formula & symmetry & case & functional & result \\
\hline
Y2OS2 & P21/c & - & r²SCAN+D4 & density 4.47 g/cm³; energy above competing phases 4 meV/atom \\
(110)-oriented half-Heusler MgNiSb surface & - & no spin & r2SCAN meta-GGA & surface energy 1.1 J/m² \\
Zn$_6$VO$_4$(PO$_4$)$_3$ & P1 & - & a hybrid's calculation of manganese's light (HSE06 ΔSCF on r²SCAN+U's structure, scaled to measurement) & energy of Mn²⁺'s emission 2.256 eV \\
beta-magnesium arsenide & P$\bar{3}$m1 & substitutional germanium on the arsenic site (Ge$_{As}$) & the study of a defect (r²SCAN+rVV10, against HSE06's band edges) & defect's formation energy in mid-gap, under the growth that favours it 0.51 eV \\
(001)-oriented La$_3$Ni$_4$P$_4$ surface & Immm & no spin & r2SCAN meta-GGA & work function 2.2 eV \\
Bi$_{11}$In$_{20}$OsSe$_{48}$ & P1 & - & r²SCAN+rVV10 & density 6.31 g/cm³; energy above competing phases 112 meV/atom; cohesive energy 3.21 eV/atom; states at Fermi level 0.00 per eV per atom \\
franklinite (zinc ferrite) & - & (100) surface plane & the study of adsorption in HSE06 (starting from r²SCAN's structures) & adsorption energy of OH by HSE06 1.07 eV \\
NaGaTe2 & I-42d & - & HSE06 hybrid DFT & calculated least direct gap 2.29 eV; calculated band gap with spin-orbit coupling 2.09 eV \\
MgSi16O32 & P2/m & - & r2SCAN meta-GGA & depth of the self-trapped hole's level 2.21 eV; hole self-trapping energy 0.892 eV \\
Zn$_7$Hf$_8$SbF$_{48}$ & P$\bar{1}$ & - & PBE0 & density 4.67 g/cm³; energy above competing phases 41 meV/atom \\
(21$\bar{3}$1)-oriented Ce$_2$NiRh$_3$ surface & R$\bar{3}$m & - & r2SCAN meta-GGA & work function 3.2 eV \\
Co$_3$Ga$_4$(PO$_4$)$_6$ & P$\bar{1}$ & - & r²SCAN+U & volume 11 Å³ per atom \\
(001)-oriented ThOs$_2$Ge$_2$ surface & I4/mmm & - & DFT (PBEsol) & work function 3.0 eV \\
CaMgF4 & C2/c & - & r2SCAN meta-GGA & density 3.18 g/cm³; energy above competing phases 36 meV/atom; cohesive energy 5.22 eV/atom \\
Lu2Mo4O15 & P21/c & (010) surface & r2SCAN meta-GGA & surface energy 0.6 J/m² \\
(111)-oriented BaSnP surface & P4/nmm & - & r2SCAN meta-GGA & work function 3.1 eV \\